DFT results

8H-silicon carbide (space group P6_3mc), -1.5% [0001] uniaxial strain; DFT-LDA; hole effective mass (harmonic mean over directions) 0.530 m_e; energy difference ΔE with respect to the unstrained lattice 4.019 meV atom⁻¹; σ_uniaxial (tensile > 0) -8.509 GPa [lab value: unstrained SiC (6H, P63mc): hole mass = 1 m_e]
B6N5P (space group R3); HSE06@PBE; calculated minimum direct energy gap 5.156 eV
InB2As3 (space group P-6m2); r2SCAN+D3(BJ); calculated band gap 0.00 eV
orthorhombic ordered Ge0.3Si0.7 (space group Imm2), P = 2 GPa; DFT-LDA; calculated band gap 0.35 eV [lab value: Ge0.3Si0.7 (alloy, amorphous): optical gap = 1.5 eV (film, hydrogenated amorphous alloy)]
orthorhombic ordered Hf0.25Zr0.25Ti0.5N (space group Cmmm), (001)-plane biaxial strain: +4.5%; DFT (r2SCAN); longest Zr–neighbour distance in the first coordination sphere 2.336 Å; relative change in the (001) interplanar spacing -2.582 %
orthorhombic NaH2AlCO5 (space group Imma); PBEsol+D3(BJ) (remark: doubtful: it includes the strain energy of another functional's geometry); E_form -1.93 eV per atom [lab value: formation enthalpy = -1963 kJ/mol (powder, 298 K, HCl solution calorimetry)]
InAlN2 (space group P3m1), +1.5% uniaxial strain along [0001]; PBE+D3(BJ); hole effective mass (harmonic mean over directions) 0.364 m_e; energy difference ΔE with respect to the unstrained lattice 2.218 meV atom⁻¹; σ_uniaxial (tensile > 0) 3.943 GPa
cubic NaO3Br (space group P2_13), lattice fixed to that of NaO3Cl; DFT (PBEsol); min. optical phonon freq. at Γ (imag. as negative) 69.80 cm⁻¹; relative permittivity ε_r (electronic contribution, averaged over directions) 3.044; long-wavelength refractive index n_∞ averaged over polarisation directions 1.745; refractive index difference n_e − n_o 0.000 [lab value: unstrained NaO3Br (cubic, P213): refractive index = 1.6168 (at 589 nm)]
hexagonal Sn2Cu3Ni3 (space group P-6m2), +3% shear deformation between [11-20] and [1-100]; DFT (PBEsol); electronic density of states near the Fermi level (within about 0.2 eV) 0.518 states/eV per atom; energy difference ΔE with respect to the unstrained lattice 1.724 meV atom⁻¹; shear component of the stress tensor 1.435 GPa
AlSb (aluminum antimonide), sheet; DFT-LDA (remark: without LO-TO splitting); highest optical phonon frequency at Γ 324 cm⁻¹
cubic AlP (aluminum phosphide) (space group F-43m), lattice fixed to that of AlAs; DFT-LDA; calculated band gap 1.60 eV [lab value: unstrained AlP (F-43m): band gap = 2.45 eV (300 K, indirect absorption edge)]
tetragonal Ti2RbCP (space group P4mm); DFT (PBE); calculated band gap 0.00 eV
cubic TiMg4SiO8 (space group F-43m); SCAN; hole effective mass (harmonic mean over directions) 2.195 m_e
trigonal Ca2PbF6 (space group P-3m1); PET-MAD-S 1.6 (machine-learned potential); G_H 33.12 GPa; polycrystalline Young's modulus (Hill) 87.18 GPa; single-crystal elastic constant C11 117.6 GPa; single-crystal elastic constant C12 57.40 GPa; single-crystal elastic constant C13 58.57 GPa; single-crystal elastic constant C33 126.9 GPa
triclinic ordered ScIn0.5Ga0.5O3 (space group P1), P1-ordered, unlike-pair fraction 57%; DFT (PBE) (remark: doubtful: the cells may differ in a second way, such as a distortion that only some of them made, so their differences needn't come from the stated change); calculated band gap 2.67 eV
Ga2SeS, sheet; DFT (PBE) (remark: doubtful); electron affinity (EA) 3.89 eV